DFT results

CaBSbO5 [P3121] by SevenNet-l3i5 (machine-learned potential) -> volume 13.1 Å³/atom
SiGe [P63mc] by DFT-PBEsol -> elastic Debye temperature 453.2 K
hemusite (Cu6SnMoS8), at 6 GPa by DFT-HSE06 -> calculated band gap 1.67 eV
Mg2ZrTiO6 [No. 146] by DFT-PBEsol (remark: doubtful) -> hole mass (harmonic mean over directions) 2.062 m_e
SbNS2F6 [No. 12] by B3LYP -> calculated smallest direct gap 3.969 eV
Ga6AlP6As [R3m] by DFT-r2SCAN -> electron effective mass 0.34 m_e
Ga7AlTe3Se5 [No. 156], at 8 GPa by HSE06+D3 -> calculated smallest direct gap 1.623 eV
grumiplucite (HgBi2S4) [C2/m] by MACE-MPA-0 (machine-learned potential) -> volume 27.1 Å³/atom [experimental value: volume 25.32 Å³/atom (diffraction)]
Cu3Se2 [R32] by DFT-PBEsol -> bulk modulus 85 GPa
AlSb [No. 166], at 2 GPa by LDA+SOC -> volume 21.4 Å³/atom [experimental value: AlSb (F-43m) at ambient pressure: volume 28.86 Å³/atom (diffraction)]
Ge2STe [No. 160], +1.5% biaxial strain in the (0001) plane by optB88-vdW -> volume 26.0 Å³/atom
In5GaN3As3 [No. 156], at 5 GPa by MACE-MPA-0 (machine-learned potential) -> volume 16.7 Å³/atom
Ta2MoGe2Si4 [No. 21] by mBEEF -> density of states within about 0.2 eV of the Fermi level 0.230 states/eV per atom
NiTe2 [R-3m] by DFT (LDA) (remark: doubtful: it includes the strain energy of another functional's geometry) -> formation energy -0.15 eV/atom [experimental value: NiTe2 (P-3m1): formation enthalpy -21 kcal/mol (298 K)]
MgBeZn2Se4 [I-42m] by MACE-MPA-0 (machine-learned potential) -> volume 22.8 Å³/atom
MgPt2Ni [P4/mmm], spins ferromagnetic by DFT (LDA) (remark: doubtful: it includes the strain energy of another functional's geometry) -> formation energy -0.48 eV/atom
KNaMnCl6 [No. 149] by DFT-HSE06 -> formation energy -1.41 eV/atom
Ir5CoAl4 [No. 123], at 20 GPa by DFT-r2SCAN -> calculated band gap 0.00 eV
Zr2Ir2SnAl [No. 187] by DFT-PBEsol -> volume 17.3 Å³/atom
TaTi2Mo13 [No. 123] by PET-MAD-S 1.6 (machine-learned potential) -> lowest optical phonon at the zone centre (negative if imaginary) 118.5 cm⁻¹
CoSn [No. 14], on the lattice of IrSn by DFT-PBEsol -> mean distance to the nearest neighbour 2.634 Å, mean distance from the Co site to its 13 nearest neighbours 2.974 Å
CuZnHgBSe4 [No. 82], +0.5% uniaxial strain along [100] by PET-OMAD-S (machine-learned potential) -> volume 20.5 Å³/atom
MgSn3C [No. 221] by DFT-HSE06 (remark: doubtful: it includes the strain energy of another functional's geometry) -> formation energy 0.89 eV/atom
In2Ga3Al3As8 [No. 156], P3m1 order with 0% unlike pairs by DFT-PBEsol -> volume 24.1 Å³/atom
orthorhombic BeSiN2, -0.75% biaxial strain in the (001) plane by PET-OMAD-S (machine-learned potential) -> volume 8.2 Å³/atom [experimental value: unstrained BeSiN2 (Pna21): volume 8.36 Å³/atom (diffraction)]
BeAg2GeSe4 [No. 5] by HSE12s -> calculated band gap 1.84 eV
RuCoNi2Si8 [No. 166] by DFT-HSE06 -> volume 13.2 Å³/atom
FeCoMn [No. 62], +2% uniaxial strain along [010] by HSE12s -> density of states within about 0.4 eV of the Fermi level 0.618 states/eV per atom, energy relative to the unstrained cell 3.319 meV/atom, uniaxial stress, positive in tension 4.970 GPa
MoC [No. 194] by GW (G₀W₀@PBE) -> calculated band gap 0.00 eV [experimental value: MoC (phase not stated): band gap 0 eV (a metal, no gap)]
Ag2CO3 [P21/m], +1.5% uniaxial strain along [100] by DFT-r2SCAN -> longest distance from C to its first shell of neighbours 1.301 Å, mean transverse strain -0.337 %
Ti5Se4 [No. 87], at 2.5 GPa by SOGGA -> density of states within about 0.2 eV of the Fermi level 0.678 states/eV per atom
Ca3Tl4Al2 [No. 12] by DFT-PBEsol -> density of states within about 0.2 eV of the Fermi level 0.428 states/eV per atom